Formula	Symmetry	System	Theory	Remark	Result	experimental value
Al2SSeTe	Cm	-	DD-RSH-CAM	-	calculated Eg 2.48 eV	-
Bi2Sb2STe5	P2/m	+1.5% biaxial strain in the (001) plane	r2SCAN+D3(BJ)	-	atomic volume 33.0 Å3/atom	-
CaMg3Ge8O20	Pm	-	PBEsol	-	threshold energy for strong absorption (10 per micrometer) 4.411 eV; spectral reflectance at 589 nm 11.80 %; n at 589 nm 2.046; k at 589 nm 0.000; n at 193 nm 2.220; k at 193 nm 0.556	-
Cu2Au8Mn	C2/m	-	PBEsol+DMFT	-	maximum dynamically screened moment of a d shell in the paramagnetic state 3.847 μ_B; largest instantaneous d-electron local moment 3.934 μ_B	-
CsTaF6	R-3	-	HSE06	doubtful: it relaxed to a cell whose proportions differ from the given one's by over 8%	calculated Eg 8.71 eV	-
Al5CoRu4	P4/mmm	fixed Cu4CoAl5 cell	rMS-RPBEl	-	density of electronic states g(E) within roughly 0.2 eV on either side of the Fermi level 0.650 states/eV per atom	-
Ta4N5	I4/m	-1.5% uniaxial strain along [100]	PBEsol	-	density of electronic states g(E) within roughly 0.2 eV on either side of the Fermi level 0.169 states/eV per atom; elastic strain energy 4.365 meV/atom; uniaxial stress (+ tensile, − compressive) -8.370 GPa	-
Nb2TaSiC4	P3m1	P3m1 ordered phase, 40% dissimilar pairs	HSE06	-	density of electronic states g(E) within roughly 0.4 eV on either side of the Fermi level 0.338 states/eV per atom	-
InNi3Y2Ge4	P-4m2	-	r²SCAN	-	atomic volume 17.1 Å3/atom	-
Ni8Pt2Mn	C2/m	-	r²SCAN	-	magnetic moment 0.93 μB per atom	-
LaKO2	P6_3/mmc	P = 10 GPa	PBEsol	-	calculated Eg 3.58 eV	-
GaCr2BaO8	P-3	NSP calculation	r²SCAN	-	atomic volume 14.0 Å3/atom	-
Sn3Ge2C7	P3m1	-	PBEsol	-	density of electronic states g(E) within roughly 0.4 eV on either side of the Fermi level 0.079 states/eV per atom	-
Ni7Cr	P4/mmm	-	PBEsol	-	density of electronic states g(E) within roughly 0.2 eV on either side of the Fermi level 1.462 states/eV per atom; spin polarization P close to the Fermi level -27.72 %	-
CSi2	P3m1	-	PBEsol	-	density of electronic states g(E) within roughly 0.4 eV on either side of the Fermi level 0.203 states/eV per atom	-
ThSi2-type yttrium disilicide	-	-	PBEsol	-	atomic volume 18.7 Å3/atom	YSi2 (P6/mmm): volume = 17.71 Å³/atom (diffraction)